First-principles data

According to PBE+D3(BJ), ordered Hf0.25Zr0.75Se2 (P-3m1) has a lattice parameter a of 7.469 angstrom, a c lattice constant of 6.046 angstrom, a calculated density of 6.163 g/cm³, a ⟨dNN⟩ of 2.675 angstrom, a shortest Hf–X distance (X in the first shell) of 2.667 angstrom and a distance from hafnium to the furthest atom in its first coordination sphere of 2.667 angstrom.
At the non-SCC DFTB (tight binding) level, alpha-quartz SiO2 (P3121) (-0.5% biaxial strain in the (0001) plane) (remark: without LO-TO splitting) shows a highest-frequency Γ mode without LO–TO splitting of 1176 cm-1. Experiment gives unstrained SiO2 (P3221) a highest zone-centre phonon of 1157 cm⁻¹ (1.5 K, infrared reflectivity fit).
According to PBEsol, a free-standing 2D crystal of GeSe has a CBM depth below vacuum of 3.42 eV.
At the GFN1-xTB (tight binding) level, Pt (Fm-3m) shows an atomic volume of 17.3 Å³ per atom. As measured, it has a volume of 15.08 Å³/atom (diffraction).
According to r2SCAN, rock-salt PbSe (Fm-3m) (at 4 GPa) has an atomic volume of 27.6 Å³ per atom. As measured, PbSe (Fm-3m) at ambient pressure has a volume of 28.45 Å³/atom (120 K, diffraction).
According to r2SCAN+rVV10, ordered PbTe0.75S0.25 (Cmmm) (remark: doubtful: it includes the strain energy of another functional's geometry) has a formation energy from the elements of -0.33 eV per atom.
According to LDA, Li6O2ClBr (P4/mmm) (+2% biaxial strain in the (001) plane) has a minimum optical phonon frequency ω_min at the Γ point (imaginary modes negative) of 109.7 cm-1.
At the PBEsol level, CdZnTi2O6 (R3) (-0.5% biaxial strain in the (0001) plane) shows a me* of 2.67 m_0.
According to PBEsol, SiZrO4 (P-4m2) (at 3 GPa) has a lattice parameter a of 3.306 angstrom, a c lattice constant of 5.387 angstrom, a calculated density of 5.170 g/cm³, a ⟨dNN⟩ of 1.878 angstrom and an average Si-site bond length (4 nearest neighbors) of 1.813 angstrom. When SiZrO4 (zircon (high), I41/amd) at ambient pressure is measured, the density is 4.68 g/cm³.
At the r2SCAN level, Rb2Au2I5Cl (Cm) (remark: doubtful: the result may have an error that comes from the set-up or the analysis) shows a me* of 0.25 m_0.
At the PET-MAD-S 1.6 (machine-learned potential) level, Ga4Al2N3As3 (P3m1) shows a c44 of 51.75 GPa, a ν_VRH of 0.276, a speed of sound (longitudinal, polycrystalline) of 5.885 km/s, a polycrystalline transverse sound velocity of 3.273 km/s and a θD from the mean sound velocity of 428.1 K.
At the SevenNet-0 (machine-learned potential) level, P2TeSe (R-3m) shows a formation energy from the elements of 0.34 eV per atom.
According to r2SCAN+D3(BJ), VReSTe3 (P3m1) (at 1 GPa) has a near-Fermi-level density of states (DOS, window half-width ≈ 0.2 eV) of 0.977 states/eV per atom.
At the SevenNet-l3i5+D3(BJ) (machine-learned potential) level, Cs4SnPI3 (P-6m2) (+1.5% uniaxial strain along [0001]) shows an atomic volume of 54.4 Å³ per atom.
According to PBE, Ge5C7 (P3m1) has a bulk modulus B of 100 GPa.
According to r2SCAN, Ca2CrSbO6 (P21/m) has a magnetic moment of 0.00 μB per atom. As measured, Ca2CrSbO6 (P21/c) has a saturation moment per atom of 0.235 μB (polycrystal, 2 K, magnetization).
According to PET-MAD-S 1.6 (machine-learned potential), KLiHI (P4mm) (+3% biaxial strain in the (100) plane) has a strain energy per atom of 5.947 meV/atom and a ⟨σ∥⟩ (tension positive) of 1.074 GPa.
At the GW (G0W0 from PBE) level, Sc2GaAlO6 (P-6m2) (-1.2% biaxial strain in the (0001) plane) shows a computed minimum direct energy gap of 5.347 eV.
According to LDA, ordered Sc0.5In0.5N (P4/mmm) has a c13 of 136.1 GPa, a c33 of 334.4 GPa and a c44 of 132.9 GPa.
According to PBEsol, ordered SnS0.5Se0.5 (R-3m) has a calculated density of 5.790 g/cm³, a ⟨dNN⟩ of 2.903 angstrom, a lattice parameter a of 4.137 angstrom, a c lattice constant of 20.22 angstrom and an average Sn-site bond length (6 nearest neighbors) of 2.924 angstrom.
At the optB88-vdW level, SrCaTi2O6 (I-42m) (-4.5% biaxial strain in the (001) plane) shows an atomic volume of 11.1 Å³ per atom.
At the PBEsol level, HfZrNb2O8 (Pm) (+1.5% uniaxial strain along [001]) shows a distance from niobium to the furthest atom in its first coordination sphere of 2.199 angstrom and an average transverse strain of -0.478 %.
According to r2SCAN+rVV10, ordered Sn0.75Ge0.25Te2 (P2/m) has a near-Fermi-level density of states (DOS, window half-width ≈ 0.4 eV) of 0.566 states/eV per atom.
According to r2SCAN, pyrophanite (MnTiO3) (R-3) (-3% biaxial strain in the (0001) plane) has a lattice parameter a of 4.969 angstrom, a c lattice constant of 14.62 angstrom, a calculated density of 4.807 g/cm³, a ⟨dNN⟩ of 1.905 angstrom, a shortest O–X distance (X in the first shell) of 1.866 angstrom and a distance from oxygen to the furthest atom in its first coordination sphere of 2.213 angstrom. Experiment gives unstrained MnTiO3 (hexagonal, R-3) a density of 4.55 g/cm³ (298 K). Experiment gives unstrained MnTiO3 (pyrophanite, ilmenite type, R-3) a = 5.155, c = 14.18 Å (298 K, X-ray diffraction).
According to PBE, CoAu3AgCd3 (P4mm) (-2.4% uniaxial strain along [001], other dimensions held) has a ⟨dNN⟩ of 2.848 angstrom, a shortest Co–X distance (X in the first shell) of 2.783 angstrom and a distance from cobalt to the furthest atom in its first coordination sphere of 3.016 angstrom.
According to r2SCAN, alpha-LiGaO2 has a me* of 0.42 m_0.
At the revPBE level, chromatite (CaCrO4) (+1.5% biaxial strain in the (001) plane) (remark: doubtful) shows a hole conductivity effective mass (directional harmonic mean) of 5.715 m_0.
According to PET-MAD-S 1.6 (machine-learned potential), PbCdSe2 (Pmn21) has a Voigt–Reuss–Hill shear modulus of 10.66 GPa, an aggregate Young's modulus Y (VRH) of 26.88 GPa, a ν_VRH of 0.261, a speed of sound (longitudinal, polycrystalline) of 2.171 km/s, a polycrystalline transverse sound velocity of 1.234 km/s and a θD from the mean sound velocity of 134.0 K.
At the PBEsol level, ordered Sc0.75Al0.25N (C2/m) (-1.6% biaxial strain in the (001) plane) (remark: without LO-TO splitting) shows a highest-frequency Γ mode without LO–TO splitting of 684 cm-1.
At the LAK level, AlNbO4 (P21/c) shows a computed minimum direct energy gap of 2.586 eV.
At the PBE level, 2H-SiC (started as wurtzite) (remark: doubtful: it includes the strain energy of another functional's geometry) shows an E − E(P3m1) of 3.46 meV/atom.
At the MACE-MPA-0 (machine-learned potential) level, MgCdZnO3 (P3m1) (+1% biaxial strain in the (0001) plane) (remark: without LO-TO splitting) shows a highest-frequency Γ mode without LO–TO splitting of 558 cm-1.